Computed values

formula; space group; system; functional; remark; mean atomic volume [Å³/atom]; lab value
Y₃Sc₅O₄; C2, no. 5; -; MACE-MPA-0 (machine-learned potential); -; 17; -
NiS₂; P3̄m1, no. 164; -; LDA; doubtful: it relaxed to a cell whose proportions differ from the given one's by over 8%; 14; NiS2 (Pa-3): volume = 15.33 Å³/atom (diffraction)
Ga₂Al₃As₅; Cm, no. 8; -; GFN1-xTB (tight binding); -; 23; -
BaVN3; Cmcm; at 16 GPa; r2SCAN; -; 14; -
Al₅P₃Sb₂; R3m, no. 160; -; HSE06; -; 24; -
Cs₂MoOBr₅; I4mm, no. 107; -; r2SCAN; -; 35; -
MoZrCrRu; P4mm, no. 99; -; r2SCAN; -; 15; -
Mg₂CdZn₃S₆; P3m1, no. 156; -; BLYP; -; 23; -
wurtz-stannite Cu₂CdSiSe₄; -; +2% uniaxial strain along [100]; PET-OMat-S (machine-learned potential); -; 23; -
Ca2MnI6; P-31m; -; r2SCAN+rVV10; -; 38; -
ZnHfN₂; I4̄2d, no. 122; -; MS-B86bl; -; 14; -
MnC₂N₂SeS; Cm, no. 8; -; vdW-DF2; not the ground state; 20; -